Computed values

We ran PBE+D3 on Na3AlCSe (Ima2, no. 46) (remark: doubtful: it includes the strain energy of another functional's geometry) and found that its formation energy is -0.2 eV/atom.
When antiperovskite MgCo3C is calculated with PET-OMat-S (machine-learned potential), the formation energy is -0.1 eV/atom.
When BaSrHfRuO6 (F-43m, no. 216) is calculated with GGA-PBE, the formation energy is -2.6 eV/atom.
When TaNb3Si2C6 (P3m1, no. 156) is calculated with r²SCAN, the formation energy is -0.1 eV/atom.
When Sn2HfTiO6 (P4/mmm) is calculated with GGA-PBEsol, the formation energy is -2.4 eV/atom.
When W3Ag (P2/m, no. 10) is calculated with MACE-MPA-0 (machine-learned potential), the formation energy is 0.5 eV/atom.
We ran MACE-MPA-0+D3(BJ) (machine-learned potential) on BaSr2Sn3O9 (P4/mmm) and found that its formation energy is -2.5 eV/atom.
We ran MACE-MPA-0 (machine-learned potential) on EuZnGe (Immm, no. 71) and found that its formation energy is -0.5 eV/atom.
When Ba2SrIrO6 (Fm-3m, no. 225) is calculated with GGA-PBEsol (remark: not the ground state), the formation energy is -2.1 eV/atom.
We ran r²SCAN+rVV10 on SnSiS4 (P-4m2) and found that its formation energy is -0.6 eV/atom.
When Ni5CoSi2Ge (Amm2, no. 38) is calculated with GGA-PBE (remark: doubtful: it includes the strain energy of another functional's geometry), the formation energy is -0.4 eV/atom.
We ran LDA on Mn5FeGe2 (Amm2, no. 38) (remark: doubtful: it includes the strain energy of another functional's geometry) and found that its formation energy is 0.0 eV/atom.
When CuAsTe2 (R-3m, no. 166) is calculated with r²SCAN, the formation energy is 0.1 eV/atom.
We ran revTPSS on ordered Al0.5In1.5O3 (R-3, no. 148) (R3 chemical order, 12% hetero-pairs) (remark: doubtful: it includes the strain energy of another functional's geometry) and found that its formation energy is -1.9 eV/atom.
We ran LAK on BaGe2O5 (P-1) (remark: doubtful: it includes the strain energy of another functional's geometry) and found that its formation energy is -2.2 eV/atom.
When Hg2MgSTe2 (Imm2, no. 44) is calculated with GGA-PBEsol, the formation energy is -0.4 eV/atom.
When Zn4Sn2SiGeO12 (R3, no. 146) is calculated with GGA-PBE, the formation energy is -1.6 eV/atom.
We ran LDA on ordered Sn0.5Ge0.5O (Pmc21, no. 26) (remark: doubtful: it includes the strain energy of another functional's geometry) and found that its formation energy is -1.4 eV/atom.
When GaAl2P3 (I-4m2, no. 119) is calculated with PET-OMAD-S (machine-learned potential), the formation energy is -0.5 eV/atom.
When InBAl2P4 (P3m1, no. 156) is calculated with PET-MAD-S 1.6 (machine-learned potential), the formation energy is -0.3 eV/atom.
We ran r²SCAN on ordered TiSi0.5Ge0.5 (Pmma, no. 51) (remark: doubtful: it includes the strain energy of another functional's geometry) and found that its formation energy is -0.4 eV/atom.
We ran PET-MAD-S 1.6 (machine-learned potential) on ZrPbSe4 (P-3m1, no. 164) (remark: doubtful: it includes the strain energy of another functional's geometry) and found that its formation energy is -0.8 eV/atom.
We ran PBE+D3(BJ) on MoSSe (P-6m2, no. 187) and found that its formation energy is -0.8 eV/atom.
We ran PET-MAD-S 1.6 (machine-learned potential) on Al5P3N2 (R3m, no. 160) and found that its formation energy is -0.7 eV/atom.
When CsAuSe (Cmcm, no. 63) is calculated with r²SCAN, the formation energy is -0.9 eV/atom.
We ran PET-OMAD-S (machine-learned potential) on NbRuAgAl (F-43m, no. 216) and found that its formation energy is -0.1 eV/atom.
When ordered GaP0.8Sb0.2 (I-4m2, no. 119) is calculated with PET-OMAD-S (machine-learned potential), the formation energy is -0.3 eV/atom.
As measured, Si3N4 (Fd-3m) has a formation enthalpy of -776 kJ/mol, or -1.149 eV/atom (powder, oxide melt drop solution calorimetry). We ran LDA on γ-Si3N4 (remark: doubtful: it includes the strain energy of another functional's geometry) and found that its formation energy is -1.3 eV/atom.
When CoPt2Si6 (P-3m1, no. 164) is calculated with GGA-PBEsol, the formation energy is -0.5 eV/atom.
We ran r²SCAN+rVV10 on TaW3Se4Te4 (P3m1, no. 156) and found that its formation energy is -0.4 eV/atom.
When TiHf3Se2Te6 (P3m1) is calculated with vdW-DF2 (remark: doubtful: it includes the strain energy of another functional's geometry), the formation energy is -0.7 eV/atom.
When CdSc2O4 (Fd-3m, no. 227) is calculated with SCAN (remark: doubtful: it includes the strain energy of another functional's geometry), the formation energy is -3.2 eV/atom.